Calculated properties

According to HSE06@PBE, the (0001) surface of β-Si3N4 (P63/m) (7.3 Å film) has a calculated minimum direct band gap of 3.262 eV. Experimentally, bulk Si3N4 (c (cubic), Fd-3m) has a band gap of 4.8 eV.
At the DFT (PBE) level, the (10$\bar{1}$0) wurtzite boron nitride surface (film thickness 8.9 Å) shows a nearest-neighbor distance averaged over all atoms of 1.502 Å, a film thickness (nucleus to nucleus) of 7.261 Å and a shortest interatomic distance of 1.394 Å.
According to DFT (PBE), the (100) intermetallic Ni$_{3}$Cu surface (I4/mmm) (film thickness 5.3 Å) has a nearest-neighbor distance averaged over all atoms of 2.466 Å, a film thickness (nucleus to nucleus) of 3.614 Å and a shortest interatomic distance of 2.445 Å.
At the DFT-LDA level, the (100) α-TiPt surface (film thickness 9.1 Å) (remark: doubtful: the cells may differ in a second way, such as a distortion that only some of them made, so their differences needn't come from the stated change) shows a density of states N(E) averaged over approximately E$_{F}$ ± 0.2 eV of 1.224 states/eV per atom.
According to PET-OMat-S (machine-learned potential), HfVO$_{4}$ (hafnium vanadium oxide) (P2$_{1}$/c) (remark: without LO-TO splitting) has a highest phonon wavenumber at q = 0 (without LO–TO splitting) of 767 cm⁻¹.
At the MACE-MPA-0 (machine-learned potential) level, a neutral vacant Al site (14-fold site) in intermetallic LuCu$_{4}$Al$_{8}$ (Immm) (26 atoms per supercell, pure elements as reference) shows a defect formation energy of 0.92 eV.
At the DFT (PBEsol) level, the (10$\bar{1}$0) wurtzite indium(III) arsenide surface (P6$_{3}$mc) (film thickness 3.7 Å) shows an EA of 3.69 eV. Measurements on InAs (phase not stated) find an electron affinity of 4.9 eV (vacuum-cleaved surface).
At the DFT (r2SCAN) level, Mg substituting for Sc in thortveitite (Sc2Si2O7) (C2/m) (25% Mg) shows a total magnetic moment per cell of 1 μ_B and a maximum spin magnetic moment on a single atom of 0.187 μ_B.
According to LAK, a B substitutional in α-tin (sublattice concentration 1/32) has a density of states N(E) averaged over approximately E$_{F}$ ± 0.4 eV of 0.100 states/eV per atom.
According to PET-OMat-S (machine-learned potential), a Zr atom occupying a Hf lattice site (4-fold site) in Hf$_{3}$Ge$_{2}$ (hafnium germanide) (P4/mbm) (sublattice concentration 1/18) has a ΔE$_{sub}$ of -0.17 eV.
According to PET-OMat-S+D3(BJ) (machine-learned potential), P substituting for As (site 1 of 2) in In2Al2AsSb3 (Pm) (1 in 4) has a ΔE$_{sub}$ of -0.05 eV.
According to PET-OMat-S (machine-learned potential), a neutral vacant Te site in moncheite (platinum ditelluride) (tellurium-rich, 27 atoms/cell) (remark: doubtful: it includes the strain energy of another functional's geometry) has a defect formation energy of 1.56 eV.
At the hybrid DFT (HSE06) level, the (11$\bar{2}$0) ordered Hg$_{0.5}$Zn$_{0.5}$Se surface (P3m1) (film thickness 6.2 Å) shows a calculated minimum direct band gap of 2.356 eV.
At the DFT (PBEsol) level, a neutral vacant Mo site in lead(II) molybdate (C2/c) (24 atoms per supercell, pure elements as reference) (remark: doubtful) shows a defect formation energy of 13.22 eV.
According to DFT (r2SCAN), a neutral vacant Si site in ordered Sn$_{0.5}$Si$_{0.5}$C (P6$_{3}$mc) (32 atoms per supercell, pure elements as reference) (remark: doubtful: it includes the strain energy of another functional's geometry) has a defect formation energy of 6.17 eV.
According to DFT-LDA, a neutral Ge vacancy (site 1 of 2) in Ge3SiO8 (P2/m) (48-atom cell) (remark: doubtful: the moment doesn't fit the electron count, so bands are partly filled on this k-mesh) has a total magnetic moment per cell of 2.931 μ_B and a maximum spin magnetic moment on a single atom of 0.347 μ_B.
According to DFT (PBE), neutral antisite Ge on the Si sublattice (site 2 of 2) in ordered Ge$_{0.5}$Si$_{2.5}$N$_{4}$ (I$\bar{4}$) (supercell of 28 atoms) has an average outward movement of the atoms coordinating the defect site of 0.095 Å and a maximum host-atom displacement of 0.095 Å.
At the DFT-LDA level, the (11$\bar{2}$0) Ba2 Cl1 P1 surface (R$\bar{3}$m) (film thickness 11.4 Å) shows a surface energy γ of 0.71 J/m2.
According to DFT-LDA, In substituting for Hg in CdHgTe2 (P3m1) (1 in 9) (remark: doubtful) has a ΔE$_{sub}$ of 0.15 eV.
According to DFT (PBEsol), a Mo atom occupying a vanadium lattice site in cobalt metavanadate (C2/m) (sublattice concentration 1/6) has a total magnetic moment per cell of 8 μ_B and a maximum spin magnetic moment on a single atom of 2.171 μ_B.
At the DFT (PBE) level, Si2GeC (P-4m2) shows a density of states N(E) averaged over approximately E$_{F}$ ± 0.4 eV of 0.169 states/eV per atom.
According to DFT (PBEsol), the (11$\bar{2}$0) ordered Cd$_{0.4}$Hg$_{0.2}$Zn$_{0.4}$S surface (R3m) (film thickness 6.0 Å) has a surface energy γ of 0.39 J/m2.
At the DFT-LDA level, a sheet of 1T-TaS2 (P-3m1) (2 layers) shows an E$_{vac}$ − E$_{F}$ of 5.38 eV. In experiments on TaS2 (P-3m1), the work function is 5.2 eV.
According to DFT (PBEsol), a neutral vacant N site (site 5 of 8) in Ge1 N4 Si2 (Pm) (28 atoms per supercell, pure elements as reference) has a defect formation energy of 4.63 eV.